First-principles data

rev-vdW-DF2 gives Al3 B1 N4 (space group #215) (remark: without LO-TO splitting) a top zone-centre optical mode of 759 cm-1.
DFT (r2SCAN) gives ZnGa2SeSTe2 (space group P1) a unit-cell edge length a of 5.685 Å, a b-axis length of 5.796 Å, a c of 6.864 Å, a mass density of 5.082 g/cm³, a mean NN distance of 2.427 Å and a shortest S nearest-neighbour distance of 2.315 Å.
DFT (PBEsol) predicts that Ca2HgNBi (space group P4/mmm) has a bulk modulus of 64 GPa.
DFT (PBEsol) gives Al3 As1 In1 P3 (space group #25) (+1.5% biaxial (001) strain at constant perpendicular cell length) (remark: without LO-TO splitting) a top zone-centre optical mode of 423 cm-1.
TASK predicts that CoAu2CuSn2 (space group Immm) (+1.5% uniaxial strain along [100], other dimensions held) (remark: not the ground state; doubtful: the run may have ended in a false, metastable or unconverged electronic or spin state) has a magnetic moment per atom of 0.26 μB per atom.
SevenNet-l3i5 (machine-learned potential) predicts that Cs2AgPbF6 (space group Fm-3m) has a bulk modulus of 46 GPa.
hybrid DFT (HSE06) gives Hg1 Pd7 (space group #225) a calculated band-gap energy of 0.00 eV.
DD-r²SCANH gives In1 O3 Sc1 (space group #161) a calculated band-gap energy of 5.16 eV.
PET-OMAD-S (machine-learned potential) predicts that Al2 Ru4 Ti1 W1 (space group #123) has a bulk modulus of 233 GPa.
PET-OMAD-S (machine-learned potential) predicts that In1 N2 Sc1 (space group #129) has a C44 of 120.0 GPa, a Poisson's ratio (Hill) of 0.245, a polycrystalline longitudinal sound velocity of 7.122 km/s, a v_t (polycrystal) of 4.138 km/s and a Θ_D (elastic) of 599.3 K.
DFT (r2SCAN) predicts that Cu1 La1 Ni1 Si2 (space group #119) has a phonon-induced electrical resistivity parallel to the basal plane at 300 K of 17.31 micro-ohm cm, a 300 K lattice-scattering resistivity along c of 10.70 micro-ohm cm, an EPC constant λ of 0.327 and an electron mean free path at 300 K of 9.077 nm.
DFT (PBEsol) predicts that Al1 Ga1 In1 N3 (space group #186) has a wavenumber of the lowest-lying optical phonon at the Brillouin zone centre (negative if imaginary) of 54.66 cm-1.
MS0 gives A15 Cr3Pt (space group Pm-3n) a mean atomic volume of 12.2 Å³ per atom. Experimentally, it has a volume of 13.03 Å³/atom (diffraction).
DFT (r2SCAN) predicts that Al1 Sc1 Zr4 (space group #65) has a ΔH_f of -0.16 eV/atom.
PET-OMat-S (machine-learned potential) predicts that V5Fe3 (space group Cmmm) has a bulk modulus of 194 GPa.
hybrid DFT (HSE06) gives Al1 As2 In3 P2 (space group #38) (+1.5% uniaxial deformation along [001]) a mean atomic volume of 25.7 Å³ per atom.